DFT results

Compound & Symmetry & System & experiment & Functional & Result \\
\hline
orthorhombic Ca$_{2}$Pt$_{4}$GaSi$_{3}$ & C222 & Al incorporated on the Si sublattice (5-fold site), 1 in 9 & - & optPBE-vdW & density of states within about 0.4 eV of the Fermi level 0.471 states/eV per atom \\
Hf2Ga2Al & P4/mbm & Sc substituting for Hf, 1 in 16 & - & r2SCAN+SOC & density of states within about 0.4 eV of the Fermi level 0.388 states/eV per atom \\
rhombohedral La$_{4}$Ni$_{3}$Pb$_{4}$ & R3 & K incorporated on the La sublattice (7-fold site), 1 in 12 & - & DFT-HSE06 & density of states within about 0.4 eV of the Fermi level 0.473 states/eV per atom \\
tetragonal TiPd$_{3}$Zn$_{2}$ & P4/mmm & - & - & DFT-PBEsol & density of states within about 0.4 eV of the Fermi level 0.535 states/eV per atom; spin polarisation near the Fermi level 1.59 %; largest spin moment on one atom 0.346 μB \\
U2PN2 & P-3m1 & - & ordered moment 1.7 μB (for U, 4 K, neutron diffraction) & DFT-PBEsol & density of states within about 0.4 eV of the Fermi level 1.761 states/eV per atom; spin polarisation near the Fermi level 26.83 %; largest spin moment on one atom 0.506 μB \\
tetragonal Y$_{2}$SiS & I4$_{1}$/amd & - & - & vdW-DF & density of states within about 0.4 eV of the Fermi level 0.255 states/eV per atom \\
GdAl2Si2 & P-3m1 & neutral Si vacancy, 30-atom cell & - & DFT-PBEsol & density of states within about 0.4 eV of the Fermi level 0.688 states/eV per atom; spin polarisation near the Fermi level -45.37 %; net spin moment of the cell 42.5 μB; largest spin moment on one atom 7.005 μB \\
rhombohedral CaTiSb$_{2}$ & R$\bar{3}$m & Nb incorporated on the Ti sublattice, 1 in 7 & - & HISS & density of states within about 0.4 eV of the Fermi level 0.268 states/eV per atom \\